## GaSe [P-1]
PBE+D3(BJ) results
theoretical band gap: 0.53 eV
observed: GaSe (phase not stated): band gap = 2.0 eV

## AlB2-type niobium diboride, (11-20)-oriented surface, 9.3-Å-thick slab
PBEsol results
mean distance to the nearest neighbour: 1.975 Å
distance between the film's outermost nuclei: 7.723 Å
shortest distance between two atoms: 1.730 Å

## CsPbBr3 [Amm2]
PBEsol results
theoretical band gap: 1.65 eV

## wurtzite silicon carbide, (10-10)-oriented surface, film thickness: 10.7 Å, termination: H
HSE06@PBE results
ionization potential: 5.57 eV

## NiCoSi4 [R-3m], (11-20) surface, 3.8 Å film
PBE results
work function: 4.61 eV

## trigonal Sn<sub>2</sub>SiGe<sub>3</sub> [No. 156], neutral Ge vacancy (V<sub>Ge</sub>) (next to 1 Ge and 3 Si), simulation box of 24 atoms
r²SCAN results
density of states within about 0.4 eV of the Fermi level: 0.236 states/eV per atom

## rocksalt thallium bromide [No. 225], (110)-oriented surface, 9.3-Å-thick slab
PET-MAD-S 1.6 (machine-learned potential) results
surface energy: 0.15 J/m²

## vacancy-ordered double perovskite cesium tin(IV) iodide, (111)-oriented surface, 20.9-Å-thick slab
PBE+D3 results
ionization potential: 5.70 eV
observed: Cs2SnI6 (Fm-3m): ionisation energy = 5.94 eV (powder, 300 K, UPS)

## cubic Cs<sub>4</sub>I<sub>3</sub>Br [No. 229]
MS2 results
formation energy: -1.79 eV per atom

## cubic AgAu<sub>7</sub> [No. 225], neutral Ag vacancy (V<sub>Ag</sub>), 32-atom cell, Ag-rich growth conditions
PBE results
formation energy: 0.55 eV

## orthorhombic Ta<sub>2</sub>GeSi<sub>3</sub> [No. 38], (010)-oriented surface, 9.3-Å-thick slab
PBEsol results
surface energy: 2.29 J/m²

## monoclinic Ga<sub>4</sub>TeSe<sub>2</sub>S [No. 10]
PBE+D4 results
remark: doubtful: it includes the strain energy of another functional's geometry
formation energy: -0.53 eV per atom

## tetragonal BaCr<sub>2</sub>As<sub>2</sub> [No. 139], (101)-oriented surface, 7.6-Å-thick slab
LDA results
remark: not the ground state
work function: 4.11 eV

## tetragonal zirconia [No. 137], Nb substitutional on Zr (Nb<sub>Zr</sub>), biaxial ε<sub>∥</sub> = -0.5% on (001), 25% Nb
PBEsol results
net spin moment of the cell: 1 μB

## trigonal W<sub>2</sub>MoO<sub>9</sub> [No. 164]
PET-OMAD-S (machine-learned potential) results
elastic constant C44: 203.4 GPa

## GdCoNi4 [Cmmm]
PBEsol results
net magnetic moment: 1.61 μB per atom

## orthorhombic GaAlN<sub>2</sub> [No. 31], (100)-oriented surface, 6.3-Å-thick slab
HSE06@PBE results
electron affinity: 3.30 eV

## GeBi2Te4, sheet, under +3% of biaxial strain in its plane
HSE06@PBE results
remark: doubtful
electron affinity: 4.56 eV

## fluorite-type cobalt disilicide [No. 225]
PBE results
density of states within about 0.2 eV of the Fermi level: 0.342 states/eV per atom
mean Fermi velocity: 7.498 10⁵ m/s

## tetragonal Zr<sub>3</sub>WO<sub>8</sub> [No. 115]
r²SCAN+D3(BJ) results
formation energy: -3.18 eV per atom

## TaWS2Se2 [P3m1], neutral S vacancy (next to 3 W), 24-atom cell
PBE+D3(BJ) results
density of states within about 0.4 eV of the Fermi level: 0.412 states/eV per atom

## MgZn5O6 [Cm], neutral H interstitial, 24-atom cell
PBE results
largest shift of a host atom: 0.762 Å

## monoclinic Al<sub>2</sub>In<sub>2</sub>GaP<sub>5</sub> [No. 6], neutral P vacancy (V<sub>P</sub>) (site 8 of 10), simulation box of 40 atoms
PBE results
theoretical widest gap near the Fermi level: 0.445 eV
theoretical gap between filled and empty levels: 0.000 eV

## tetragonal Mg<sub>3</sub>PbO<sub>4</sub> [No. 107]
rev-vdW-DF2 results
formation energy: -2.13 eV per atom